Calculated properties

## wolframite-type ScTaO₄ [P2/c]
r2SCAN results
formation enthalpy: -3.48 eV atom⁻¹

## Ruddlesden–Popper Sr3Ti2O7 [I4/mmm]
r²SCAN+U+rVV10 results
formation enthalpy: -3.43 eV atom⁻¹

## Ni2SnP [Pnma]
r2SCAN results
formation enthalpy: -0.40 eV atom⁻¹

## trigonal K₂LiMnH₆ [P-3m1]
r2SCAN results
formation enthalpy: -0.29 eV atom⁻¹

## monoclinic Cs₃AlTe₃ [P2₁/c]
r²SCAN+rVV10 results
formation enthalpy: -1.18 eV atom⁻¹

## monoclinic Bi₂O₅ [C2/c]
r2SCAN results
formation enthalpy: -0.73 eV atom⁻¹

## orthorhombic Zr₂CuSi [Pmn2₁]
r2SCAN results
formation enthalpy: -0.60 eV atom⁻¹

## tetragonal NbCuSi [P4/nmm]
r2SCAN results
formation enthalpy: -0.53 eV atom⁻¹

## tetragonal Ag₂HgSiTe₄ [I-4]
r2SCAN results
formation enthalpy: -0.14 eV atom⁻¹

## orthorhombic HfVW [Cmcm]
r2SCAN results
formation enthalpy: -0.10 eV atom⁻¹

## orthorhombic CaZrO₃ [Pnma]
r2SCAN results
formation enthalpy: -3.60 eV atom⁻¹
lab value: formation enthalpy -1767 kJ/mol, or -3.662 eV/atom (298 K, Kubaschewski's thermochemical tables)

## hexagonal DyCo₃B₂ [P6/mmm]
r2SCAN results
formation enthalpy: -0.43 eV atom⁻¹

## orthorhombic Al₂VO₅ [Pnnm]
r²SCAN+U results
formation enthalpy: -2.95 eV atom⁻¹

## monoclinic AgPSe₃ [C2/m]
r2SCAN results
formation enthalpy: -0.11 eV atom⁻¹

## ScFe4Si2 [Pnnm]
r2SCAN results
formation enthalpy: -0.39 eV atom⁻¹

## orthorhombic Y₂GaS [Cmcm]
r2SCAN results
formation enthalpy: -1.54 eV atom⁻¹